DFT results

* Sb2Se3 (P-3m1): HSE06+D3 volume 27.7 A^3/atom; vs experimental value: Sb2Se3 (Pnma): volume = 27.09 Å³/atom (diffraction)
* CuLi14MnO9 (P3): DFT-PBEsol volume 9.1 A^3/atom